According to DFT-r2SCAN, orthorhombic Th$_4$Ni$_4$Si$_7$ (Cmcm, #63) has a cell volume per atom of 17.8 Å^3/atom.

According to DFT-r2SCAN, tetragonal Cs$_2$RbNpO$_5$ (P4/mmm, #123) has a cell volume per atom of 21.3 Å^3/atom.

According to DFT-r2SCAN, cubic TmIr (Pm$\bar{3}$m, #221) has a cell volume per atom of 18.9 Å^3/atom. Experimentally, it has a volume of 18.85 Å³/atom (diffraction).

At the DFT-r2SCAN level, hexagonal AuOs$_3$O$_9$ (P6/mmm, #191) shows a cell volume per atom of 13.1 Å^3/atom.

At the DFT-r2SCAN level, monoclinic Sc$_4$Sn$_3$S$_{12}$ (P2/m, #10) shows a cell volume per atom of 23.1 Å^3/atom.

According to DFT-PBE, monoclinic Na$_2$(OH)I (C2/m, #12) has a cell volume per atom of 26.9 Å^3/atom.

At the DFT-r2SCAN level, monoclinic FrSb$_3$F$_{10}$ (C2/m, #12) shows a cell volume per atom of 20.0 Å^3/atom.

At the DFT-r2SCAN level, CeCo₂P₄ (I4/mmm) shows a cell volume per atom of 16.1 Å^3/atom.

According to DFT-r2SCAN, CuZnAlS3 (C2221) has a cell volume per atom of 18.8 Å^3/atom.

At the DFT-PBE level, orthorhombic FeCoB (Fmmm, #69) shows a cell volume per atom of 8.8 Å^3/atom.

According to DFT-PBE, hexagonal Ti$_2$AlB$_6$ (P6/mmm, #191) has a cell volume per atom of 8.5 Å^3/atom.

According to DFT-r2SCAN, orthorhombic ScAl$_3$N$_4$ (Pmn2$_1$, #31) has a cell volume per atom of 11.3 Å^3/atom.

According to r²SCAN+rVV10, orthorhombic MgTlBi (Pnma, #62) has a cell volume per atom of 29.9 Å^3/atom.

At the DFT-r2SCAN level, cubic MgCoH$_3$ (Pm$\bar{3}$m, #221) shows a cell volume per atom of 7.2 Å^3/atom.

According to DFT-r2SCAN, CsSrRh4As4 (P4/mmm) has a cell volume per atom of 22.0 Å^3/atom.

At the DFT-r2SCAN level, Cs2KInH6 (Fm-3m) shows a cell volume per atom of 19.2 Å^3/atom.